| Formula | Symmetry | Case | Functional | Result | experiment |
|---|---|---|---|---|---|
| Cd(OH)2 | P2_1 | - | rev-vdW-DF2 | average volume per atom 9.6 Å^3/atom | Cd(OH)2 (Cm): volume = 9.85 Å³/atom (diffraction) |
| CaSb2Br2 | R-3m | - | r2SCAN meta-GGA | computed E_P at the smallest direct gap 0.62 eV; computed blueshift of the optical absorption onset from the electronic band gap 0.11 eV | - |
| K2O2 | Cmce | - | r2SCAN meta-GGA | m_e* 1.24 mₑ | - |
| AgCdGaTe3 | Cm | - | HSE06+D3 | magnetization M 0.00 μB/atom | - |
| PbTm2Se4 | Pnma | temperature: 300 | Boltzmann equation in r2SCAN+rVV10 | BTE-calculated mean phonon thermal conductivity κ_ph at 300 K using the r²SCAN functional 0.67 W/m-K; lowest directional κ_L at 300 K (r2SCAN, phonon BTE) 0.50 W/m-K; anisotropy factor κ_lat(max)/κ_lat(min) at T = 300 K from the BTE with the r2SCAN meta-GGA 2.01; r2SCAN+vdW average phonon linewidth-to-frequency ratio at 300 K 4.1 %; relative coherence contribution to the lattice thermal conductivity at 300 K (dispersion-corrected r2SCAN) 28 % | - |
| YTiSi3 | P63/mmc | - | r2SCAN meta-GGA | E_form -0.64 eV per atom | - |
| KVBr6 | Pa-3 | - | r2SCAN+rVV10 | ρ_calc 3.82 g/cm^3; E_hull (compound itself excluded from the hull) 92 meV atom⁻¹; cohesive energy of the solid 2.85 eV per atom | - |
| VO2(ClO2) | Cc | - | r2SCAN+rVV10 | lowest optical phonon frequency 92 1/cm; highest phonon frequency at Γ with the non-analytical term correction 1021 1/cm; summed width of the hyperbolic frequency windows 517 1/cm; lowest polar phonon frequency 248 1/cm | - |
| NaZn4P3 | R-3m | - | r2SCAN meta-GGA | static relative permittivity 30.8 | - |
| cubic BaSnO3 | Pm-3m | - | HSE06 hybrid DFT | computed band-gap energy 2.64 eV | band gap = 2.95 eV (cubic perovskite, single crystal, optical transmission) |
| Na2Zn2AsP | P-6m2 | - | GGA-PBEsol | computed band-gap energy 0.67 eV | - |
| Ba2H2BrF | P3m1 | - | r2SCAN+rVV10 | dimensionless Fröhlich parameter α (electrons) 3.20; large electron polaron binding energy 185.5 meV; Fröhlich coupling constant for holes 3.58; Fröhlich polaron binding energy for holes 208.2 meV; zero-frequency permittivity ε(0) used in polaron modelling 9.4; ⟨ħω_LO⟩ 57 meV | - |
| NaAsTe2 | Ccc2 | - | r2SCAN+rVV10 | average volume per atom 29.6 Å^3/atom | - |
| Zn2GeSiAs4 | P2221 | - | DD-RSH-CAM with spin-orbit coupling | computed band-gap energy 1.49 eV | - |
| Ta2CrB6 | P6/mmm | - | GGA-PBEsol | E_form -0.61 eV per atom | - |
| Zr3Fe8Si | R-3m | - | r2SCAN meta-GGA | average volume per atom 14.2 Å^3/atom | - |
| Zr5NiBi3 | P6_3/mcm | - | r2SCAN meta-GGA | ρ_calc 9.66 g/cm^3; E_hull (compound itself excluded from the hull) -44 meV atom⁻¹; cohesive energy of the solid 4.95 eV per atom; D(E_F) 0.70 per eV per atom | - |
| GaSb(PO4)2 | C2 | - | r2SCAN meta-GGA | average volume per atom 14.9 Å^3/atom | - |
| Y2MgZn2 | Cmmm | - | GGA-PBE | smallest principal plasma frequency 3.54 eV; plasma frequency maximized over polarization directions 4.17 eV; v_F (rms) 3.49 10⁵ m/s; bulk resistivity times mean free path, ρ_0λ 13.0 10⁻¹⁶ Ω m²; resistivity times electron mean free path along the axis where the product is smallest 10.1 10⁻¹⁶ Ω m²; highest ρλ among the transport axes 16.1 10⁻¹⁶ Ω m² | - |
| WAs2Te2 | P3m1 | - | r2SCAN+rVV10 | average volume per atom 25.9 Å^3/atom | - |
| Sr5In4N2 | Immm | - | a learned potential, which relaxed it where DFT didn't | MLIP-relaxed volume 26.24 Å^3/atom; energy of formation from structural optimisation using only a machine-learning force field -0.561 eV per atom; MLIP E_hull (MLIP-relaxed structure) 16 meV atom⁻¹ | - |
| SrSc2ZrS6 | P-31m | - | HSE06 hybrid DFT | computed min. direct gap 2.77 eV | - |
| Cd2(AsO4)F | C2/c | - | HSE06 hybrid DFT | computed min. direct gap 3.89 eV | - |
| BaCu2Sn2 | C2/m | - | r2SCAN meta-GGA | ρ_calc 6.81 g/cm^3; E_hull (compound itself excluded from the hull) 34 meV atom⁻¹; cohesive energy of the solid 3.65 eV per atom; D(E_F) 0.41 per eV per atom | - |
| KNbS2 | P6_3/mmc | - | rev-vdW-DF2 | ρ_calc 4.09 g/cm^3; E_hull (compound itself excluded from the hull) 5 meV atom⁻¹ | - |
| SrBeSi | P63/mmc | - | r2SCAN meta-GGA | E_form -0.33 eV per atom | - |
| K4MgAs2 | R-3m | - | HSE06 hybrid DFT | computed min. direct gap 1.14 eV | - |
| La3MgAlS7 | P6_3 | - | r2SCAN meta-GGA | ρ_calc 4.13 g/cm^3; E_hull (compound itself excluded from the hull) -15 meV atom⁻¹; cohesive energy of the solid 5.30 eV per atom | - |
| KIBrCl | C2/m | - | r2SCAN+rVV10 | magnetization M 0.00 μB/atom | - |
| Ga4SbAsP2 | I-4 | - | HSE06 hybrid DFT | E_form -0.40 eV per atom | - |
| antiperovskite La3InN | Pm-3m | - | r2SCAN meta-GGA | E_form -1.04 eV per atom | - |
| LiCa2Ga | Fm-3m | - | r2SCAN meta-GGA | electrical resistivity at 300 K 75.4 μΩ·cm | - |